We ran HSE03 on AuAl8 (I4/mmm) and found that its calculated E_gap is 0.00 eV.
We ran DFT (PBEsol) on the (100) face of Pb3SSeTe (C2/m) (film 6.5 angstroms in thickness) and found that its calculated E_gap is 0.00 eV.
We ran HSE06 hybrid DFT on a thin (110)-oriented layer of TiTaMn (ca. 11 Å thick, outermost manganese exchanged for hafnium) and found that its calculated E_gap is 0.00 eV.
When Al5N3As2 (C2) is calculated with HSE06 hybrid DFT, the calculated E_gap is 1.71 eV.
We ran r2SCAN meta-GGA on stishovite (silicon dioxide) and found that its calculated E_gap is 6.48 eV. In the lab, it shows an optical gap of 8.75 eV (single crystal, 290 K, optical absorption threshold).
We ran HSE06 hybrid DFT on a (10-10) film of MoPd5 (about 8 Å thick ({11-20} on the underlying hexagonal axes), with Pt for the outermost Pd) and found that its calculated E_gap is 0.00 eV.
We ran vdW-DF on the (110) face of IrPdSi2 (Pmc2_1) (film 9.0 angstroms in thickness) and found that its calculated E_gap is 0.00 eV.
When CaH4O2Cl2 (C2/m) is calculated with WC, the calculated E_gap is 5.59 eV.
When the (100) surface of HfAg3 (P4/nmm) (8.0 Å film) is calculated with DFT (PBEsol), the calculated E_gap is 0.00 eV.
When the (11-20) face of Sc5C (R-3m) (film 6.5 angstroms in thickness) is calculated with HSE06 hybrid DFT, the calculated E_gap is 0.00 eV.
We ran DFT-LDA on BaSrHfZrO6 (F-43m) and found that its calculated E_gap is 3.38 eV.
We ran HSE06 hybrid DFT on the (100) face of Pt4Au (I4/m) (film 9.4 angstroms in thickness) and found that its calculated E_gap is 0.00 eV.
We ran BEEF-vdW on the (010) face of TaCo6Al5 (Cmmm) (film 18.3 angstroms in thickness) and found that its calculated E_gap is 0.00 eV.
When Mo4ReS8Se2 (Cm) is calculated with HSE06+D3(BJ), the calculated E_gap is 0.00 eV.
When Zr2InN MAX phase is calculated with r2SCAN meta-GGA, the calculated E_gap is 0.00 eV.
When the (100) surface of SrCuZnGe2 (P4/nmm) (4.3 Å film) is calculated with DFT-LDA, the calculated E_gap is 0.00 eV.